First-principles data

Compound  Symmetry  Case  Method  Remark  Result  measured
tetragonal Ta3V4  I4/mmm  -  HSE06 hybrid DFT  -  density of states within about 0.2 eV of the Fermi level 1.125 states/eV per atom  -
monoclinic TiSeS4  P2/m  -  r2SCAN meta-GGA  -  theoretical band gap 0.64 eV  -
monoclinic Sr4CrFeO6  C2/m  -  r2SCAN meta-GGA  doubtful  theoretical band gap 0.69 eV  -
ScMnPb  Pnma  -  AM05  -  net moment 0.00 μB per atom  -
tetragonal CaMg2Ag4  I4/mmm  -  SevenNet-0 (machine-learned potential)  -  elastic constant C44 14.80 GPa; Poisson's ratio (Hill average) 0.360; longitudinal speed of sound in a polycrystal 3.670 km/s; transverse speed of sound in a polycrystal 1.715 km/s; elastic Debye temperature 208.1 K  -
trigonal CsMnFeO6  P-31m  -  PET-OMat-S (machine-learned potential)  not the ground state  volume 16.3 Å³ per atom  -
monoclinic ordered Si2.5Ge1.5C  Cm  9 GPa  GFN1-xTB (tight binding)  -  volume 16.6 Å³ per atom  -
tetragonal CoGa3  P42/mnm  -  SOGGA  -  density of states within about 0.4 eV of the Fermi level 0.334 states/eV per atom  -
orthorhombic Cu2HgGeSe3Te  Ama2  -  HSE06 hybrid DFT  -  theoretical band gap 0.28 eV  -
cubic CoV  Pm-3m  -  r2SCAN+SOC  doubtful: the average over energy may be far from the value at the Fermi level itself, and can even change the other way  density of states within about 0.2 eV of the Fermi level 0.522 states/eV per atom  -
rhombohedral Cu6Ga  R-3m  -  HISS+SOC  -  density of states within about 0.2 eV of the Fermi level 0.236 states/eV per atom  -
monoclinic Cd3SbI3  Pm  -  r2SCAN meta-GGA  -  density 4.788 g/cm³; mean distance to the nearest neighbour 2.814 Å; lattice constant a 7.668 Å; lattice constant b 4.760 Å; lattice constant c 7.982 Å; β of the conventional cell 91.44 °  -
orthorhombic Ru3Ni  Pmm2  +0.75% isotropic strain within the (001) plane  LAK  -  density of states within about 0.2 eV of the Fermi level 1.044 states/eV per atom; mean Fermi velocity 3.489 10⁵ m/s; energy relative to the unstrained cell 2.241 meV/atom; mean in-plane stress, positive in tension 3.648 GPa  -
Cu4AuSn  C2  -  HSE06 hybrid DFT  -  density of states within about 0.2 eV of the Fermi level 0.208 states/eV per atom  -
C6H2F4O2  P21/c  +1% biaxial strain in the (010) plane  r2SCAN+D3(BJ)  -  volume 10.5 Å³ per atom  -
monoclinic LiAuH2S2  Pm  12 GPa  r2SCAN meta-GGA  -  hole mass (harmonic mean over directions) 0.335 m_e  -
CdAuSn  F-43m  -  r2SCAN meta-GGA  -  volume 23.5 Å³ per atom  -
tetragonal Al2Cu  I4/mmm  -  PET-OMAD-S (machine-learned potential)  -  bulk modulus 96 GPa  Al2Cu (I4/mcm): bulk modulus = 117 GPa (powder, equation of state fit)
anatase (titanium(IV) oxide)  -  -2% isotropic strain within the (001) plane  DFT (PBEsol)  -  volume 11.3 Å³ per atom  unstrained TiO2 (I41/amd): volume = 12.01 Å³/atom (diffraction)
tetragonal Mn5Fe2Co3  P4/mmm  -  PBEsol+DMFT  -  largest lasting moment of a d shell in the paramagnet 3.071 μB; largest instantaneous moment of a d shell 3.347 μB  -
orthorhombic cobalt phosphosulphide (CoPS)  Pmn21  -  PBE0  -  onset of strong absorption (10 per μm) 2.724 eV; reflectance at 589 nm 36.02 %; refractive index at 589 nm 4.003; extinction coefficient at 589 nm 0.000; refractive index at 193 nm 2.376; extinction coefficient at 193 nm 2.292  -
hexagonal HfCuSi  P63/mmc  -  PET-OMat-S (machine-learned potential)  -  lowest optical phonon at the zone centre (negative if imaginary) 98.55 cm⁻¹  -
Ti7Te  Fm-3m  -  r2SCAN meta-GGA  -  lattice constant a 8.236 Å; density 5.501 g/cm³; mean distance to the nearest neighbour 2.912 Å; shortest distance from Te to its first shell of neighbours 2.912 Å; longest distance from Te to its first shell of neighbours 2.912 Å  -
dimorphite (tetraarsenic trisulfide)  -  -  r2SCAN+D3(BJ)  -  hole mass (harmonic mean over directions) 2.329 m_e  -